Formula  Space group  System  Method  Remark  Result  experimental value
tetragonal CO<sub>2</sub>  #136  -  LDA  doubtful  mean high-frequency relative permittivity 8.433; polarization-averaged long-wavelength refractive index 2.904  CO2 (cubic): refractive index 1.4 (at 589 nm, solid CO2)
Cs3Bi2Br9  P-3m1  +3% uniaxial strain along [1-100]  PBEsol  -  mean high-frequency relative permittivity 4.133; polarization-averaged long-wavelength refractive index 2.033  -
trigonal Ag<sub>2</sub>BaS<sub>2</sub>  #164  -  PBEsol  doubtful  mean high-frequency relative permittivity 7.946; polarization-averaged long-wavelength refractive index 2.819  -
Ga2PAs  Cm  -  PBE  doubtful  mean high-frequency relative permittivity 12.64; polarization-averaged long-wavelength refractive index 3.556  -
CsCl-type AuCs  -  -  PBE  -  mean high-frequency relative permittivity 4.974  -
2H-SiC  -  (0001) plane strained biaxially by +1%  PBE+D3(BJ)  -  mean high-frequency relative permittivity 7.118  unstrained SiC (2H, P63mc): electronic permittivity 6.51 (in the basal plane)
monoclinic Al<sub>4</sub>PAs<sub>2</sub>Sb  #8  -  PBE  doubtful  mean high-frequency relative permittivity 9.909; polarization-averaged long-wavelength refractive index 3.148  -
I-AuBr  I41/amd  +2% biaxial strain in the (110) plane  r²SCAN+D3(BJ)  -  mean high-frequency relative permittivity 5.107  -
Sc3BAlN5  Cm  -  PBEsol  doubtful  mean high-frequency relative permittivity 8.514; polarization-averaged long-wavelength refractive index 2.918  -
SrHfO3  R3m  -  PBEsol  -  mean high-frequency relative permittivity 4.421; polarization-averaged long-wavelength refractive index 2.103; birefringence (n<sub>e</sub> − n<sub>o</sub>) 0.000  -
hexagonal SnSSe  #186  (0001) plane strained biaxially by +1.6%  PBE+D3(BJ)  doubtful  mean high-frequency relative permittivity 10.86  -
trigonal Zn<sub>3</sub>MgO<sub>4</sub>  #156  +2.4% biaxial strain parallel to (0001), zero out-of-plane strain  PBEsol  doubtful  mean high-frequency relative permittivity 4.665; polarization-averaged long-wavelength refractive index 2.160  -
WMoSe4  Pmma  -  PBE+D3(BJ)  doubtful  mean high-frequency relative permittivity 13.67; polarization-averaged long-wavelength refractive index 3.697  -
Li3OCl  Pm-3m  -  LDA  -  mean high-frequency relative permittivity 3.254  -
HfC  P63mc  -1.5% biaxial strain in the (0001) plane  PBE  doubtful  mean high-frequency relative permittivity 13.80  -
rhombohedral Ga<sub>2</sub>SeS  #160  shear strain of +2.25% between the [1-100] and [0001] directions  PBE+D3(BJ)  doubtful  mean high-frequency relative permittivity 7.264; polarization-averaged long-wavelength refractive index 2.695  unstrained Ga2SeS (alloy, P63/mmc): electronic permittivity 6.21 (single-oscillator fit of optical refractive index)
Li2TaNbS6  R3  -1% biaxial strain in the (0001) plane  PBE  doubtful  mean high-frequency relative permittivity 14.58; polarization-averaged long-wavelength refractive index 3.818  -
monoclinic PtPdBr<sub>4</sub>  #7  -  PBEsol  doubtful  mean high-frequency relative permittivity 9.899; polarization-averaged long-wavelength refractive index 3.146  -
high quartz (SiO<sub>2</sub>)  -  -  PBE  -  mean high-frequency relative permittivity 2.358  SiO2 (amorphous): electronic permittivity 2.15 (high-frequency dielectric constant)
trigonal Mo<sub>2</sub>AlKO<sub>8</sub>  #164  at a pressure of 6 GPa  PBE  -  mean high-frequency relative permittivity 3.327; polarization-averaged long-wavelength refractive index 1.824; birefringence (n<sub>e</sub> − n<sub>o</sub>) -0.047  -
γ-LiBO<sub>2</sub>  -  -1.5% axial strain in the [001] direction  PBEsol  -  mean high-frequency relative permittivity 2.973; polarization-averaged long-wavelength refractive index 1.724; birefringence (n<sub>e</sub> − n<sub>o</sub>) 0.016  -
rhombohedral AlYO<sub>3</sub>  #167  (0001) plane strained biaxially by +1%  PBEsol  -  mean high-frequency relative permittivity 4.283; polarization-averaged long-wavelength refractive index 2.070; birefringence (n<sub>e</sub> − n<sub>o</sub>) -0.053  unstrained AlYO3 (Pnma): refractive index 1.95 (298 K, Ce-activated), size of the birefringence 0.017 (single crystal, at 589 nm); unstrained AlYO3 (orthorhombic distorted perovskite (Pbnm), Pnma): electronic permittivity 3.7 (single crystal, along c, 300 K, spectroscopic ellipsometry)
rhombohedral AgAsO<sub>3</sub>  #160  -  PBE  doubtful  mean high-frequency relative permittivity 4.197; polarization-averaged long-wavelength refractive index 2.049  -
orthorhombic Al<sub>4</sub>P<sub>2</sub>AsSb  #25  at a pressure of 6 GPa  PBE  doubtful  mean high-frequency relative permittivity 9.416; polarization-averaged long-wavelength refractive index 3.069  -